DFT results

K3W4O12 (#229) by DFT (PBEsol) -> mean density of states in a window of roughly ±0.4 eV centred on E_F 0.174 states/eV per atom
tin dioxide (SnO2) (#180), P = 6 GPa by PBE0@PBE -> computed energy gap 4.1 eV; vs measured: SnO2 (rutile, P42/mnm) at ambient pressure: band gap 3.7 eV
Hg2SeTe (P3m1) by PET-OMat-S (machine-learned potential) -> bulk modulus 36 GPa
zincite (zinc oxide), uniaxially strained by +2.4% along [0001], zero transverse strain by r2SCAN meta-GGA (remark: without LO-TO splitting) -> maximum zone-center phonon frequency (no LO-TO splitting) 531 cm^-1; vs measured: ZnO (P63mc): highest zone-centre phonon 552 cm⁻¹ (the silent B1 mode, at 10 K, by inelastic neutron scattering, on a single crystal)
InAlP2 (#156) by DFT-LDA -> electron band mass 0.37 mₑ
SiGe2 (#156) by r2SCAN meta-GGA -> ΔH_f 0.0 eV atom⁻¹
aluminum tantalate (AlTaO4) (#12), -2.25% uniaxial strain parallel to [010] by DFT (PBEsol) -> hole effective mass (harmonic mean over directions) 2.590 mₑ, strain energy per atom 5.921 meV/atom, uniaxial stress (+ tensile, − compressive) -6.932 GPa
Cr3Si-type Nb3Pt, P = 6 GPa by DFT (PBEsol) -> mean density of states in a window of roughly ±0.2 eV centred on E_F 1.169 states/eV per atom
ZnCu (#99) by vdW-DF2 (remark: doubtful) -> mean density of states in a window of roughly ±0.2 eV centred on E_F 0.246 states/eV per atom
alpha-TeO2 (P41212) by DFT (PBEsol) -> static dielectric constant ε_0 26; vs measured: static permittivity 23.4 (single crystal, 298 K)
GeSiO4 (C2) by PBE0@PBE -> computed energy gap 7.1 eV
zinc-blende HgSe (F-43m), +3% biaxial strain in the (001) plane by Stillinger-Weber (force field) -> volume 29 Å^3/atom; vs measured: unstrained HgSe (F-43m): volume 28.15 Å³/atom (diffraction)